DFT results

With rev-vdW-DF2, we obtain for Cd<sub>3</sub>SnSe<sub>2</sub>Te<sub>2</sub> (P4mm, tetragonal) (biaxial ε<sub>∥</sub> = +3%, (001) plane) a unit-cell edge length a of 4.354 Å, a unit-cell edge length c of 11.74 Å, a ρ of 6.485 g cm⁻³, a mean nearest-neighbour (NN) spacing of 2.850 Å, a shortest center-to-vertex distance in the Se coordination polyhedron of 2.793 Å and a longest Se bond length in the first coordination shell of 3.079 Å. With GW (G0W0 from PBEsol), we obtain for wurtzite MgO (P63mc) (+3% shear strain between [11-20] and [1-100]) a computed energy band gap of 5.7 eV. Measurements on unstrained MgO (Fm-3m) find a band gap of 7.8 eV (direct). With PBEsol, we obtain for Te<sub>2</sub>GeO<sub>6</sub> (P2<sub>1</sub>/c, monoclinic) a shortest center-to-vertex distance in the Ge coordination polyhedron of 1.890 Å and a longest Ge bond length in the first coordination shell of 1.906 Å. Calculations on WNiO<sub>4</sub> (Cmmm, orthorhombic) (antiferromagnetic order between adjacent (001) planes) with optB88-vdW yield an atomic volume of 11 A^3/atom. In experiments on WNiO4 (P2/c), the volume is 10.65 Å³/atom (diffraction). Calculations on GeSiO4 (P-421m) with PBEsol yield an effective mass of electrons of 0.35 m_0. With PBE, we obtain for NbYLi<sub>4</sub>N<sub>4</sub> (P2/m, monoclinic) (remark: doubtful) an effective mass of electrons of 0.60 m_0. Calculations on Zn<sub>3</sub>STe<sub>2</sub> (I4/mmm, tetragonal) with PBEsol yield a heat of formation of -0.2 eV atom⁻¹. Calculations on AlGa<sub>2</sub>N<sub>3</sub> (P6<sub>3</sub>mc, hexagonal) with PBEsol+D3(BJ) yield a heat of formation of -1.0 eV atom⁻¹. With PBE, we obtain for CuAgBrI (R3m) (remark: doubtful) an average nearest-neighbor distance at the 6-coordinate Cu site of 3.195 Å. Calculations on a free-standing 2D crystal of GeBiSbSe<sub>4</sub> with HSE06 yield a computed energy band gap of 1.2 eV. With PBEsol, we obtain for CrV<sub>3</sub>O<sub>8</sub> (Cmmm, orthorhombic) an electronic DOS in a window of about ±0.4 eV centered on the Fermi energy of 0.461 states/eV per atom, a spin polarisation in the vicinity of the Fermi level of 66.68 % and a maximum local spin moment of 1.996 μB. Calculations on Li<sub>3</sub>NaH<sub>8</sub>N<sub>4</sub> (C2, monoclinic) (at 1.5 GPa) with r2SCAN yield a computed energy band gap of 3.4 eV.